Computed values

Within PET-OMat-S (machine-learned potential), Ti4Ga3Si5 (space group Cm) is found to have a volume of 15.1 Å^3/atom.
C49 HfSi2 (at 4 GPa) was studied in MACE-MPA-0 (machine-learned potential), where its volume equals 15.7 Å^3/atom. In experiments on HfSi2 (Cmcm) at ambient pressure, the volume is 16.23 Å³/atom (diffraction).
Ba2In2O5 (space group P21/c) was studied in r2SCAN, where its theoretical minimum direct band gap equals 2.522 eV. Measurements on Ba2In2O5 (Ima2) find an optical gap of 2.94 eV (at an unstated temperature, by diffuse reflectance spectroscopy, on a polycrystal).
Within r2SCAN, Mg2BiAsP2 (space group P1) (remark: doubtful: the cell and its end members may not have kept one structure) is found to have a mixing energy relative to Mg2AsP3 and Mg2Bi3As in the C2 structure of 26.24 meV per atom.
Within PBEsol, Li2Cu2SeTe (space group P-6m2) is found to have a lowest zone-centre optic mode frequency (negative when imaginary) of -83.76 cm⁻¹.
Mg3HgO4 (space group C2/m) was studied in PET-MAD-S 1.6 (machine-learned potential), where its lowest zone-centre optic mode frequency (negative when imaginary) equals 85.81 cm⁻¹, its κl,avg (300 K) equals 3.428 W/m-K and its average κL at 300 K (isotopically pure) equals 3.450 W/m-K.
Lu3GaC (space group Pm-3m) was studied in HSE06, where its volume equals 21.0 Å^3/atom.
ScTaN2O (space group Pmc21) was studied in LDA, where its mh* (harmonic average over directions) equals 0.664 m0.
Within rVV10, PtSn2Se6 (space group R-3) is found to have an elastic constant C33 of 30.37 GPa, an elastic constant C44 of 12.75 GPa and a Poisson's ratio (Hill) of 0.272.
Within PBEsol, PdCuSb2 (space group P-3m1) (on the lattice of PdAuSb2) is found to have a N(E) within ~0.2 eV of EF of 0.399 states/eV per atom, an average electron speed at the Fermi level of 7.319 10⁵ m/s, a Drude ħω_p (rms average over x, y and z) of 6.107 eV, an unscreened plasma energy in the basal plane of 6.476 eV, a c-axis Drude plasma frequency of 5.293 eV and a direction-averaged resistivity scaling figure of merit (ρ0λ) of 11.83 10⁻¹⁶ Ω m².
Within PET-OMat-S (machine-learned potential), Ga6P2AsSb3 (space group P3m1) is found to have a lowest zone-centre optic mode frequency (negative when imaginary) of 31.76 cm⁻¹, a κl,avg (300 K) of 10.97 W/m-K, a lattice thermal conductivity κ⊥ (normal to c) at 300 K of 12.44 W/m-K, a c-axis lattice thermal conductivity at 300 K of 8.024 W/m-K and an average κL at 300 K (isotopically pure) of 11.14 W/m-K.
Within PET-OMat-S (machine-learned potential), InAu5Al (space group P4/mmm) is found to have a bulk elastic modulus of 106 GPa.
SrNiSi3 (space group Fmm2) was studied in r2SCAN, where its volume equals 17.0 Å^3/atom.
Cu2HgSiSTe2Se (space group Cm) was studied in r2SCAN, where its formation energy equals -0.26 eV/atom.
V2AgCu (space group P4mm) was studied in PBEsol, where its theoretical electronic band gap equals 0.00 eV.
KLiS (space group P-6m2) was studied in r2SCAN, where its average electron effective mass equals 0.37 m0.
Sr2AlTaO6 (space group P4/mmm) was studied in PBEsol (remark: doubtful), where its theoretical electronic band gap equals 1.12 eV.
Hf2C (space group P-31m) (on the lattice of Nb2C) was studied in r2SCAN (remark: without LO-TO splitting), where its highest phonon wavenumber at q = 0 (without LO–TO splitting) equals 674 cm⁻¹.
rhombohedral LaAlO3 (space group R-3c) (+0.75% shear strain between [1-100] and [11-20]) was studied in r2SCAN, where its mean nearest-neighbour distance equals 2.024 Å.
Y3Zn2Si (space group P4/mmm) (on the lattice of Y3Zn2Ga) was studied in PBEsol, where its N(E) within ~0.2 eV of EF equals 0.680 states/eV per atom.
Sc2MnAgC (space group P4/mmm) was studied in HSE06, where its volume equals 16.7 Å^3/atom.
Within EV93, VMoSe2Te2 (space group P-6m2) is found to have a maximum local spin moment of 1.040 μ_B.
B4PAsSb2 (space group R3m) was studied in rSCAN, where its formation energy equals 0.14 eV/atom.
BiAlPAs (space group P-4m2) (on the lattice of TlAlPAs) was studied in SCAN, where its N(E) within ~0.2 eV of EF equals 0.172 states/eV per atom.